In the lab, BN (P63/mmc) shows an electronic permittivity of 4.87 (hexagonal, in the basal plane, Lorentz oscillator parameters from literature infrared data). Within DFT-r2SCAN, h-boron nitride is found to have a clamped-ion permittivity ε_∞ computed with the r2SCAN functional of 3.88.
Cs2TlInCl6 (P21/c) was studied in DFT-r2SCAN, where its clamped-ion permittivity ε_∞ computed with the r2SCAN functional equals 3.13.
AgPbTeI (P3m1) was studied in DFT-r2SCAN, where its clamped-ion permittivity ε_∞ computed with the r2SCAN functional equals 9.83.
Ba2O6TaTl (Fm-3m) was studied in DFT-r2SCAN, where its clamped-ion permittivity ε_∞ computed with the r2SCAN functional equals 4.83.
Within DFT-r2SCAN, potassium lanthanum sulfide (R-3m) is found to have a clamped-ion permittivity ε_∞ computed with the r2SCAN functional of 4.35.
N3NbS3Ta2 (P-1) was studied in DFT-r2SCAN, where its clamped-ion permittivity ε_∞ computed with the r2SCAN functional equals 9.64.
CsF7Sb2 (C2) was studied in DFT-r2SCAN, where its clamped-ion permittivity ε_∞ computed with the r2SCAN functional equals 2.55.
Within DFT-r2SCAN, PbTa2V2O11 (Cm) is found to have a clamped-ion permittivity ε_∞ computed with the r2SCAN functional of 4.56.
Within DFT-r2SCAN, AsRhSb (P21/c) is found to have a clamped-ion permittivity ε_∞ computed with the r2SCAN functional of 25.94.
HNbO4Rb2 (P1) was studied in DFT-r2SCAN, where its clamped-ion permittivity ε_∞ computed with the r2SCAN functional equals 3.18.
Within DFT-r2SCAN, calcium lanthanum sulfide (I-42d) is found to have a clamped-ion permittivity ε_∞ computed with the r2SCAN functional of 6.65.
Within DFT-r2SCAN, BrCl3Pb (P-1) is found to have a clamped-ion permittivity ε_∞ computed with the r2SCAN functional of 4.59.
Within DFT-r2SCAN, Cs2O2Sr (Ibam) is found to have a clamped-ion permittivity ε_∞ computed with the r2SCAN functional of 3.39.
Within DFT-r2SCAN, Cs3Pb2I2Br5 (I4/mmm) is found to have a clamped-ion permittivity ε_∞ computed with the r2SCAN functional of 3.92.
Within DFT-r2SCAN, Sillén-type BaBiBrO2 is found to have a clamped-ion permittivity ε_∞ computed with the r2SCAN functional of 4.15.
InO2Tl (R-3m) was studied in DFT-r2SCAN, where its clamped-ion permittivity ε_∞ computed with the r2SCAN functional equals 7.50.